Calculated properties

[RPBE] alpha-Zr in P6₃/mmc: calculated band gap = 0.00 eV; vs measured: band gap 0 eV (hexagonal, a metal, no gap)
[HSE06@PBE] TlGaTe₂ in I4/mcm, (101) surface, 5.3 Å thin film: calculated band gap = 1.16 eV; vs measured: bulk TlGaTe2 (I4/mcm): band gap 1.2 eV (indirect)
[PBE] cristobalite-type GeO₂ in P4₁2₁2, (100) surface, 9.9 Å thin film: calculated band gap = 3.10 eV; vs measured: bulk GeO2 (rutile, P42/mnm): band gap 4.68 eV (10 K, optical absorption)
[HSE06@PBE] Ga₄Te₂SeS in Cm, two-dimensional (2D) nanosheet, thickness 1 layer: calculated band gap = 2.22 eV
[PBEsol+U] InVO₃ in R-3: calculated band gap = 2.76 eV
[vdW-DF2] B1 ScN, (110) surface, 11.1 Å thin film: calculated band gap = 0.00 eV; vs measured: bulk ScN (Fm-3m): band gap 0.9 eV
[HSE06@PBE] LiAgF₄ in P2₁/c: calculated band gap = 3.74 eV
[HSE06@PBE] Cd₆Se₃TeS₂ in Cm: calculated band gap = 1.46 eV
[HSE06] Al₅GaN₆ in P31m, (10-10) surface, 9.4 Å thin film: calculated band gap = 4.10 eV
[PBE] SnSi5C6 in P31m, (10-10) surface, 4.8 Å film: calculated band gap = 0.23 eV
[PBE] PdNiGe₂, (100) thin film, ≈9-Å-thick layer with the outermost Ni substituted by Pt, indices in the ordered crystal's lattice basis: calculated band gap = 0.00 eV
[PBE0] γ-CuBr: calculated band gap = 2.29 eV; vs measured: band gap 2.94 eV (298 K)
[optB86b-vdW] MgZnO₂ in P3m1: calculated band gap = 1.83 eV; vs measured: MgZnO2 (alloy, P63mc): band gap 4.5 eV (film)
[optB88-vdW] Ti₄C₂TeSe₃ in Amm2: calculated band gap = 0.00 eV
[PBEsol] Mn₂NiSi in I-4m2, (100) surface, 3.6 Å thin film: calculated band gap = 0.00 eV
[PW91] InAlN₂ in I-42d, (110) surface, 6.6 Å thin film: calculated band gap = 1.01 eV; vs measured: Al0.5In0.5N (alloy, wurtzite, P63mc): optical gap 2.56 eV (film, sputtered on sapphire, degenerate n-type 10^20-10^21 cm-3, Burstein-Moss shifted)